Computed values

We ran PBEsol on CaCu2InS4 [I-42m] and found that its lowest ω_opt(Γ) (< 0 if imaginary) is 59.35 1/cm, its e-ph resistivity at 300 K (I ∥ ab) is 67.09 μΩ-cm, its c-axis resistivity due to electron-phonon scattering at 300 K is 952.7 μΩ-cm, its electron-phonon coupling strength λ is 0.768 and its conduction-electron mean free path at 300 K is 3.234 nm.
When ScAlSe2O6F2 [Pm] is calculated with PBEsol (remark: without LO-TO splitting), the maximum zone-center phonon frequency (no LO-TO splitting) is 884 1/cm.
When CaPtAgGe2 [F222] (in the SrPtAgGe2 lattice) is calculated with HSE06, the lowest ω_opt(Γ) (< 0 if imaginary) is 35.29 1/cm.
We ran HSE06 on Hf2ZrLiN [P4/mmm] and found that its computed Eg is 0.0 eV.
When Zn3Hg3SeTe5 [Pmm2] is calculated with PBEsol, the lowest ω_opt(Γ) (< 0 if imaginary) is 17.25 1/cm, the κl,avg (300 K) is 1.276 W/mK and the isotropic average of the lattice thermal conductivity tensor at 300 K in the absence of isotopic disorder is 1.289 W/mK.
When Sr2LaTaO6 [R-3] is calculated with r²SCAN, the static dielectric constant κ is 44. In experiments on Sr(La0.5Ta0.5)O3 (alloy, P21/c), the static permittivity is 27.1 (ceramic, at 8.4 GHz).
We ran PBEsol on HfZrGe2O8 [I-4m2] and found that its effective mass of electrons is 0.49 m_e.
We ran r²SCAN on In4GaP3As2 [R3m] and found that its harmonic average of the effective mass of holes over crystal directions is 0.109 m_e.
When K2GaYO4 [P2/m] is calculated with r²SCAN, the V/N is 14 Å3/atom.
When cubic AlAs (biaxially strained by +2% in the (111) plane, cell otherwise fixed) is calculated with GFN1-xTB (tight binding), the energy relative to the unstrained structure is 7.995 meV atom⁻¹ and the average in-plane stress (tensile positive) is 2.818 GPa.
We ran BLYP on GeSi5C5Sn [P3m1] (at 20 GPa) and found that its V/N is 12 Å3/atom.
We ran PET-OMat-S (machine-learned potential) on AlGa3Sb3P [R3m] and found that its V/N is 28 Å3/atom.
When OsTeSe [Pmn21] (on the lattice of FeTeSe) is calculated with HSE06, the computed Eg (direct) is 1.619 eV.
When CdZnSn2Sb4 [I-4] (at 4.5 GPa) is calculated with PBEsol, the lowest ω_opt(Γ) (< 0 if imaginary) is 18.10 1/cm.
When BaSr3AsSe2I [Pm] is calculated with r²SCAN, the computed Eg is 0.8 eV.
When Ti2TaNbC4 [Pmmm] is calculated with HSE06, the formation enthalpy is -0.9 eV atom⁻¹.
When CaZn2P2 [P-3m1] (ε_[11-20] = +1.5%, uniaxial) is calculated with HSE06, the computed Eg is 1.3 eV.
When TaPd6Al [P4/mmm] is calculated with EAM (force field), the elastic constant C44 is 57.42 GPa, the Poisson's ratio from the Hill-averaged bulk and shear moduli is 0.432, the longitudinal wave speed cL in a polycrystal is 3.965 km s⁻¹, the transverse sound velocity vt of the polycrystalline aggregate is 1.374 km s⁻¹ and the elastic Debye temperature θD is 186.8 K.
We ran PBEsol on LaTaO4 [I41/amd] and found that its V/N is 16 Å3/atom. In experiments on LaTaO4 (Cmc21), the volume is 13.72 Å³/atom (diffraction).
We ran LDA on rock-salt CsBr [Fm-3m] and found that its shear modulus (VRH average) is 6.46 GPa, its isotropic Young's modulus in the Voigt–Reuss–Hill (VRH) scheme is 17.14 GPa, its elastic constant C11 is 41.24 GPa, its elastic constant C12 is 4.18 GPa, its elastic constant C44 is 2.59 GPa and its highest Gamma-point phonon wavenumber of the calculated cell is 88.24 1/cm. Experimentally, CsBr (Pm-3m) has a shear modulus of 8.9 GPa (298 K, Hill average of single-crystal elastic constants, ultrasonic) and a Young's modulus of 22.3 GPa (polycrystal, 300 K, Hill average computed from single-crystal elastic constants).
We ran r²SCAN on stannite Cu2ZnGeSe4 [I-42m] (-1% biaxial strain in the (001) plane) and found that its energy relative to the unstrained structure is 1.135 meV atom⁻¹ and its average in-plane stress (tensile positive) is -0.844 GPa.
When RbKAuBi [P21/m] is calculated with BEEF-vdW, the effective mass of electrons is 0.20 m_e.
We ran PBEsol on antifluorite Mg2C (biaxially strained by +2.25% in the (110) plane, cell otherwise fixed) (remark: doubtful) and found that its one-third of the trace of the high-frequency dielectric tensor is 9.288 and its directionally averaged long-wavelength refractive index is 3.048.
We ran PET-OMat-S (machine-learned potential) on La2Si2Te [R-3m] and found that its formation enthalpy is -1.1 eV atom⁻¹.